{"formula": "Pd26Al27", "sg": "Pm-3m", "xc": "DFT-r2SCAN", "calculated band gap E_g [eV]": 0.0}
{"formula": "Ni3Sn-type ZrNi3", "xc": "DFT-r2SCAN", "resistivity ρ at 300 K [micro-ohm cm]": 22}
{"formula": "Au4Hg3", "sg": "R-3m", "xc": "PET-OMAD", "thermal pressure coefficient at 300 K from a machine-learning potential [MPa/K]": 5.98}
{"formula": "germanium selenide", "sg": "Cmc2_1", "experiment": "GeSe (Pnma): refractive index 4.25 (at 589 nm)", "xc": "r2SCAN+rVV10 with independent particles and HSE06's gap, at long wavelengths", "IPA birefringence Δn(0) in the static limit": 0.296, "static refractive index in the independent-particle approximation": 3.52}
{"formula": "Tc6IrSi", "sg": "P-6m2", "xc": "DFT-r2SCAN", "magnetic moment [μ_B/atom]": 0.0}
{"formula": "BaCu2Al2", "sg": "I4/mmm", "xc": "DFT-PBEsol", "magnetic moment [μ_B/atom]": 0.0}
{"formula": "CsBaSb", "sg": "P6_3/mmc", "xc": "DFT-r2SCAN", "cell volume per atom [Å³ per atom]": 43}
{"formula": "alpha-aluminum phosphate", "experiment": "electronic permittivity 2.32 (in the basal plane, optical value quoted from Weber's handbook)", "xc": "DFT-r2SCAN", "electronic dielectric permittivity ε_el (r2SCAN meta-GGA)": 2.32}
{"formula": "Tc6RuRh", "sg": "P-6m2", "xc": "DFT-r2SCAN", "formation enthalpy [eV/atom]": -0.1}
{"formula": "Na2ZrF6", "sg": "P-31m", "xc": "DFT-r2SCAN", "high-frequency dielectric constant": 2.03, "lowest optical phonon frequency [1/cm]": 84, "highest phonon frequency at Γ with the non-analytical term correction [1/cm]": 596, "Pekar factor 1/ε_∞ − 1/ε_0": 0.321}
{"formula": "thorium diselenide", "sg": "Pnma", "xc": "an independent-particle absorption spectrum (r2SCAN+rVV10, shifted to HSE06's gap)", "optical absorption edge taken at α = 1 μm⁻¹ [eV]": 2.13, "independent-particle electronic dielectric constant": 9.52, "polarization anisotropy of the absorption onset [eV]": 0.26, "calculated energy of the absorption threshold above the fundamental gap [eV]": 0.90}
{"formula": "InBAs2", "sg": "I-42d", "xc": "DFT-r2SCAN", "cell volume per atom [Å³ per atom]": 20}